Q: What does Stillinger-Weber (force field) give for Cd4Zn4S3Te5 in P3m1?
A: The bulk modulus is 60 GPa.

Task: estimate the GGA-PBEsol result for CuAu-I ordered InGaAs2 in P-4m2.
Answer: average volume per atom 25.5 Å³/atom

Q: What does r²SCAN give for Pb2SnTiO6 in Fm-3m?
A: The m_e* is 0.30 mₑ.

Task: estimate the rSCAN result for ZrWAlC in P-3m1 (P3m1 order with 17% unlike pairs).
Answer: DOS within ~0.4 eV of E_F 0.370 states/eV per atom

Task: estimate the vdW-DF-cx result for TiMoS2Se2 in P3m1 (on the lattice of WMoS2Se2).
Answer: DOS within ~0.2 eV of E_F 0.260 states/eV per atom

Q: What does GGA-PBE give for ordered Ga0.5Al0.5N in P3m1?
A: The average volume per atom is 11.2 Å³/atom.

Q: What does MACE-MPA-0 (machine-learned potential) give for GaAlS3 in R-3?
A: The elastic constant C44 is 16.26 GPa, the Poisson's ratio (Voigt–Reuss–Hill average) is 0.382, the polycrystalline longitudinal sound velocity is 5.821 km s⁻¹, the speed of sound (shear waves, polycrystal) is 2.544 km s⁻¹ and the Debye temperature derived from elastic moduli is 324.7 K.

Q: What does WC give for CoPdB in Fmmm (on the lattice of CoNiB)?
A: The calculated band gap is 0.00 eV.

Q: What does GGA-PBEsol give for Pb3S2Se in P-3m1 (-3% biaxial strain in the (0001) plane, other dimensions held)?
A: The energy difference ΔE with respect to the unstrained lattice is 20.48 meV per atom and the average in-plane normal stress (+ tensile, − compressive) is -4.258 GPa.

In experiments on CaAgAs (P-62m), a = 7.208, c = 4.27 Å (powder XRD).
Task: estimate the GGA-PBE result for CaAgAs in P-62m.
Answer: a 7.252 angstrom, c 4.303 angstrom, ρ 5.665 g cm⁻³ and mean nearest-neighbour distance 2.846 angstrom

Task: estimate the GGA-PBEsol result for MgScTe2I in I-4m2 (remark: without LO-TO splitting).
Answer: highest phonon wavenumber at q = 0 (without LO–TO splitting) 279 cm-1

Q: What does PBE+SOC give for an ultrathin sheet of WSSe (+2% biaxial strain in its plane) (remark: doubtful)?
A: The IP is 4.92 eV.

Task: estimate the r2SCAN+SOC result for ordered InSb0.6As0.4 in I-4m2 (-2.25% biaxial strain in the (001) plane).
Answer: average in-plane normal stress (+ tensile, − compressive) -1.610 GPa

Task: estimate the LDA result for TiNbCu2 in Pmm2.
Answer: DOS within ~0.2 eV of E_F 0.743 states/eV per atom and avg. Fermi velocity v_F 3.783 10⁵ m/s

Measurements on Ag3Sb (Pmm2) at ambient pressure find a volume of 18.69 Å³/atom (diffraction).
Task: estimate the GGA-PBEsol result for Ag3Sb in Pm-3m (at 10 GPa).
Answer: average volume per atom 17.2 Å³/atom

Task: estimate the r2SCAN+D3(BJ) result for SbGaSe2Te in P3m1.
Answer: calculated band gap 0.00 eV

Task: estimate the HSE06@PBE result for GeSi2N4 in R3m (at 7.5 GPa).
Answer: calculated band gap 4.09 eV

Q: What does GFN1-xTB (tight binding) give for Sn5SiGe6 in P3m1 (+3% biaxial strain in the (11-20) plane)?
A: The average volume per atom is 28.5 Å³/atom.

Task: estimate the SevenNet-l3i5 (machine-learned potential) result for Pt2NCl in P4_2.
Answer: average volume per atom 21.6 Å³/atom

Q: What does PW91 give for CaTi4P6O24 in R-3 (+2.25% uniaxial strain along [0001]) (remark: doubtful)?
A: The m_e* is 6.05 mₑ.

Experiment gives unstrained MnS (α, Fm-3m) an ordered moment of 5 μB (for Mn, low temperature, neutron diffraction).
Task: estimate the GGA-PBEsol result for MnS in R-3m (-2.4% biaxial strain in the (0001) plane).
Answer: largest atomic spin magnetic moment 3.884 μB, energy difference ΔE with respect to the unstrained lattice 8.689 meV per atom and average in-plane normal stress (+ tensile, − compressive) -3.353 GPa

Q: What does PET-OMat-S (machine-learned potential) give for Ru2IrNi in P3m1?
A: The G_Hill is 131.2 GPa, the Hill-averaged Young's modulus is 339.1 GPa, the elastic constant C11 is 482.3 GPa, the elastic constant C12 is 172.0 GPa, the elastic constant C13 is 163.4 GPa and the elastic constant C33 is 490.7 GPa.

As measured, unstrained SiO2 (amorphous) has a band gap of 8.9 eV (approximate).
Q: What does HSE06@PBE give for SiO2 in P6_222 (-1.5% uniaxial strain along [1-100])?
A: The calculated band gap is 7.45 eV.

Task: estimate the GGA-PBE result for InPO3 in R32.
Answer: heat of formation -0.95 eV atom⁻¹

Task: estimate the GGA-PBE result for Mn6FeNi7 in P4/mmm (-3% biaxial strain in the (001) plane).
Answer: strain along the (001) plane normal 6.270 %

Task: estimate the r²SCAN result for CdAlInTe4 in I-4.
Answer: hole effective mass (harmonic mean over directions) 0.310 mₑ

Q: What does r²SCAN give for LiCo2OF3 in R3m?
A: The largest atomic spin magnetic moment is 2.670 μB.

Task: estimate the WC result for Ga4P2AsSb in Cm (on the lattice of In4P2AsSb).
Answer: calculated band gap 0.00 eV

Task: estimate the PET-OMAD-S (machine-learned potential) result for InGaPSb in P3m1.
Answer: average volume per atom 26.8 Å³/atom

Task: estimate the PET-OMAD-S (machine-learned potential) result for alpha′-Ag3In (+1.6% biaxial strain in the (111) plane).
Answer: energy difference ΔE with respect to the unstrained lattice 3.650 meV per atom and average in-plane normal stress (+ tensile, − compressive) 2.036 GPa

Task: estimate the GGA-PBEsol result for InAl3As2N2 in C2.
Answer: N-site bond length averaged over the 4 nearest neighbours 2.004 angstrom

Task: estimate the GGA-PBEsol result for AlTaO4 in C2/c (+0.75% biaxial strain in the (001) plane).
Answer: hole effective mass (harmonic mean over directions) 0.970 mₑ, energy difference ΔE with respect to the unstrained lattice 0.552 meV per atom and average in-plane normal stress (+ tensile, − compressive) 1.333 GPa